{"formula": "silver iodate", "sg": "Pca2_1", "case": "on the r2SCAN+rVV10 structure", "xc": "HISS", "calculated bandgap [eV]": 4.57, "experimental value": "band gap = 3.4 eV (approximate value)"}
{"formula": "barium zinc oxysulfide", "sg": "Cmcm", "xc": "GGA-PBEsol", "calculated bandgap [eV]": 2.15, "experimental value": "band gap = 3.9 eV (powder, diffuse reflectance)"}
{"formula": "Ba2ZrS4", "sg": "I4/mmm", "case": "on the r2SCAN+rVV10 structure", "xc": "DD-r2SCANH with spin-orbit coupling", "calculated bandgap [eV]": 1.73}
{"formula": "bismuth selenoiodide", "sg": "Pnma", "xc": "revPBE", "remark": "it relaxed far from the starting structure", "calculated bandgap [eV]": 1.92, "experimental value": "band gap = 1.3 eV (experimental value quoted from Springer Materials)"}
{"formula": "Ag4V2O7", "sg": "Pbca", "xc": "BLYP", "remark": "it relaxed far from the starting structure", "calculated bandgap [eV]": 1.77}
{"formula": "orthorhombic lanthanum scandate", "sg": "Pnma", "xc": "optB88-vdW", "calculated bandgap [eV]": 3.92, "experimental value": "band gap = 6.0 eV (onset of optical conductivity)"}
{"formula": "Ba2InSbSe5", "sg": "Cmc2_1", "xc": "vdW-DF3-opt2", "calculated bandgap [eV]": 0.71, "experimental value": "band gap = 1.92 eV (powder)"}
{"formula": "TlAsS2", "sg": "P2_1/c", "case": "on the r2SCAN+rVV10 structure", "xc": "G0W0 from r2SCAN, plus r2SCAN's shift by spin-orbit coupling", "calculated bandgap [eV]": 2.43, "experimental value": "band gap = 1.8 eV (lorandite)"}
{"formula": "wolframite-type magnesium tungstate", "xc": "HSE06+D3", "calculated bandgap [eV]": 4.99, "experimental value": "optical gap = 4.17 eV (at an unstated temperature, by ultraviolet–visible spectroscopy, on a sample made by solid-state reaction)"}
{"formula": "cesium germanium iodide", "sg": "R3m", "case": "on the r2SCAN+rVV10 structure", "xc": "HSE06", "calculated bandgap [eV]": 1.09, "experimental value": "band gap = 1.6 eV"}
{"formula": "lanthanum copper oxyselenide", "sg": "P4/nmm", "xc": "HSE06", "calculated bandgap [eV]": 2.69, "experimental value": "band gap = 2.82 eV (tetragonal, direct)"}
{"formula": "cesium chromate", "sg": "Pnma", "xc": "B3LYP", "calculated bandgap [eV]": 4.99}
{"formula": "K2Au2SnS4", "sg": "P-1", "case": "on the r2SCAN+rVV10 structure", "xc": "evGW0", "calculated bandgap [eV]": 3.43, "experimental value": "band gap = 2.78 eV"}
{"formula": "barium zinc tungstate", "sg": "Fm-3m", "case": "on the r2SCAN structure", "xc": "G0W0 from r2SCAN, plus r2SCAN's shift by spin-orbit coupling", "calculated bandgap [eV]": 4.77}
{"formula": "wurtzite-stannite Cu2MgSiS4", "xc": "BLYP", "calculated bandgap [eV]": 1.41, "experimental value": "band gap = 3.2 eV (powder, UV/Vis/NIR diffuse reflectance)"}
{"formula": "bowieite (rhodium(III) sulfide)", "xc": "r2SCANh", "calculated bandgap [eV]": 1.10, "experimental value": "band gap = 0.8 eV (300 K, thermal activation)"}